[MACE-MPA-0 (machine-learned potential)] AuS (gold monosulfide) (P6₃mc): bulk modulus B0 = 58 GPa
[MACE-MPA-0+D3(BJ) (machine-learned potential)] KScZr2O6 (Amm2): bulk modulus B0 = 129 GPa
[PET-OMat-S (machine-learned potential)] SnSi4Ge5 (R3m): bulk modulus B0 = 64 GPa
[MACE-MPA-0 (machine-learned potential)] zinc-blende Si₀.₅Sn₀.₅: bulk modulus B0 = 70 GPa
[SevenNet-l3i5 (machine-learned potential)] Sr₂PbTiO₆ (Fm3̄m): bulk modulus B0 = 143 GPa
[PBE] ordered In₀.₅Ga₀.₅N (P4̄m2): bulk modulus B0 = 141 GPa
[PBE] NaCdP (P6₃mc): bulk modulus B0 = 29 GPa
[r2SCAN] Ni (nickel): bulk modulus B0 = 218 GPa [experiment: bulk modulus = 186 GPa (isothermal)]
[MACE-MPA-0 (machine-learned potential)] Ba₂LaAg₅Se₆ (C2/m): bulk modulus B0 = 42 GPa
[PBEsol] CsCl-type TiCu: bulk modulus B0 = 157 GPa
[r2SCAN] AlSb (aluminium antimonide): bulk modulus B0 = 56 GPa [experiment: bulk modulus = 58.2 GPa]
[PET-OMat-S (machine-learned potential)] Pt3PdSi4 (Pm): bulk modulus B0 = 167 GPa
[EAM (force field)] Fe3Cu5 (P4mm): bulk modulus B0 = 130 GPa
[PBEsol] B20 cobalt monogermanide: bulk modulus B0 = 185 GPa
[PET-OMat-S (machine-learned potential)] Hf₂CoRu₃Si₄ (C222): bulk modulus B0 = 192 GPa
[PET-MAD-S 1.6 (machine-learned potential)] SnGe (F-43m): bulk modulus B0 = 49 GPa
[PBE+D3(BJ)] zinc-blende GaSb (F-43m): bulk modulus B0 = 49 GPa [experiment: bulk modulus = 57.4 GPa (single crystal, 302 K, from single-crystal elastic constants)]
[SevenNet-l3i5 (machine-learned potential)] wurtzite carborundum: bulk modulus B0 = 216 GPa [experiment: SiC (phase not stated): bulk modulus = 227 GPa]
[MACE-MPA-0 (machine-learned potential)] CdCoSe₂ (Cm): bulk modulus B0 = 35 GPa
[SevenNet-l3i5 (machine-learned potential)] HfWO5 (Cc): bulk modulus B0 = 97 GPa
[MACE-MPA-0 (machine-learned potential)] Sc₂O₂Se (I4/mmm): bulk modulus B0 = 85 GPa
[SevenNet-l3i5 (machine-learned potential)] cubic perovskite potassium lead tribromide (Pm3̄m): bulk modulus B0 = 19 GPa
[AM05] Pd (palladium): bulk modulus B0 = 211 GPa [experiment: bulk modulus = 180.8 GPa (fcc)]
[PET-MAD-S 1.6 (machine-learned potential)] GaAlSeO6 (P-421m): bulk modulus B0 = 220 GPa